First-principles data

Formula; Symmetry; System; lab value; Theory; Remark; Result
CoAlGe; P4/nmm; -1% biaxial strain in the (110) plane; -; HSE; -; net magnetic moment μ 0.24 μB/atom
Pb1 Te1; P6_3/mmc; -; Pb1 Te1 (Fm-3m): volume 33.90 Å³/atom (diffraction); HSE; -; cell volume per atom 35.2 Å3/atom
ScV3O4Cl4; Fmm2; -; -; HSE06+D3(BJ); -; net magnetic moment μ 0.50 μB/atom
As1 Ge1 Ti1; P4/nmm; -; -; GGA-PBEsol; without LO-TO splitting; ω_max(Γ) 277 1/cm
Ga3 Mg1 O1; Pm-3m; -; -; GGA-PBEsol; -; cell volume per atom 17.3 Å3/atom
Al4 Ca1 Zn1; F-43m; -; -; r²SCAN; -; "density of electronic states g(E) within roughly 0.2 eV on either side of the Fermi level 0.425 states/eV per atom; direction-averaged Drude plasma frequency 6.264 eV; direction-averaged resistivity scaling figure of merit (ρ_0λ) 11.48 10⁻¹⁶ Ω m²"
Ca4Mg2SSe5; C2/m; -; -; HLE17; -; harmonic average of the effective mass of holes over crystal directions 0.568 m0
Cu3 K3 P2; R-3m; P = 4 GPa; -; HSE; -; volumetric strain -10.60 %
CaPbMo2O8; I-4; -; -; r2SCAN+rVV10; -; CBM effective mass 2.11 m0
BaGa3In; I4mm; on the lattice of BaGa3Al; -; HSE; -; computed band gap E_g 0.00 eV
In2Si2S3O3; P1; +1% uniaxial strain along [001]; -; HSE; -; computed band gap E_g 2.69 eV
Al1 B2 Ga2 N5; R3m; -; -; GGA-PBEsol; -; "lowest Γ-point phonon frequency excluding acoustic modes (imaginary reported as negative) 98.32 1/cm; average ε_∞ 5.309; directionally averaged long-wavelength refractive index 2.304; linear birefringence (e-ray index minus o-ray index) -0.002"
C4 Ti1 V3; Pmm2; -; -; PET-OMat-S (machine-learned potential); without LO-TO splitting; ω_max(Γ) 688 1/cm
n = 2 Ruddlesden–Popper Sr3Ti2O7; -; -; -; r2SCAN+D3(BJ); without LO-TO splitting; ω_max(Γ) 699 1/cm
La1 O6 Sb1 Zr1; P312; -; -; r²SCAN; -; "length of lattice vector a 5.419 angstrom; c-axis length 5.141 angstrom; volumetric mass density 5.688 g cm⁻³; average nearest-neighbor distance 2.058 angstrom"
K1 La1 O6 Si2; Fm-3m; -; -; BEEF-vdW; -; bulk modulus K 205 GPa
As2 Eu1 Mg2; P-3m1; -; -; PET-OMat-S (machine-learned potential); -; lowest Γ-point phonon frequency excluding acoustic modes (imaginary reported as negative) 92.49 1/cm
LaTeF; P63/mmc; -; -; GGA-PBEsol; doubtful; static k value 19.6
Al1 Nb1 O4; F-43m; -; -; HSE06+BSE; -; "exciton binding energy (lowest direct state) 2.881 eV; energy of the first bright exciton 4.161 eV; refractive index at 589 nm including excitonic effects 1.615"
Co1 Hf2; I4/mcm; -; -; GGA-PBEsol; -; lowest Γ-point phonon frequency excluding acoustic modes (imaginary reported as negative) 72.67 1/cm
As1 La1 Pt1; P6_3/mmc; -; -; HSE; -; computed band gap E_g 0.00 eV
Cs2MgPbTe4; I-42m; -; -; LDA; doubtful: the gap is so narrow that the bands may be inverted; harmonic average of the effective mass of holes over crystal directions 0.442 m0
TlPS2TeSe; P1; -; -; GGA-PBEsol; -; "harmonic average of the effective mass of holes over crystal directions 0.186 m0; polycrystalline shear modulus in the Voigt-Reuss-Hill approximation 9.39 GPa; polycrystalline Young's modulus (Hill) 24.35 GPa; Voigt-Reuss-Hill Poisson ratio ν_VRH 0.296; isotropic aggregate V_P 2.545 km/s"
Ag2 B1 In1 S4; I-4; +3% (001) biaxial strain; -; GGA-PBEsol; -; "strain energy 7.247 meV/atom; average in-plane stress (tensile positive) 1.933 GPa"
ordered Ga0.4Al0.6N; Imm2; -; Ga0.4Al0.6N (alloy, wurtzite, P63mc): band gap 4.72 eV (film, 295 K, optical transmission); GGA-PBEsol; -; computed band gap E_g 2.81 eV
Mg1 O6 V2; C2/m; (010) in-plane biaxial strain of -2.4%, no out-of-plane cell relaxation; unstrained Mg1 O6 V2 (C2/m): highest zone-centre phonon 925 cm⁻¹ (powder, Raman); GGA-PBEsol; without LO-TO splitting; ω_max(Γ) 1005 1/cm
ordered Rb0.5K0.5TlBr0.5Cl1.5; Pm; -; -; HSE; -; computed band gap E_g 4.45 eV
C3 F1 N1; P2_1/m; -; -; r2SCAN+D3(BJ); -; formation energy per atom 0.40 eV atom⁻¹
Ag1 I4 Sc1; I-4; P = 3 GPa; -; GGA-PBEsol; -; static k value 7.2
In4BP4Sb; R3m; at 3 GPa; -; optPBE-vdW; -; cell volume per atom 24.4 Å3/atom
In1 O4 V1; Cmcm; -; -; G0W0+BSE; -; "exciton binding energy (lowest direct state) 1.111 eV; energy of the first bright exciton 4.458 eV; refractive index at 589 nm including excitonic effects 2.019"
Zr2N2O; I4/mmm; -; -; r²SCAN; -; computed band gap E_g 2.04 eV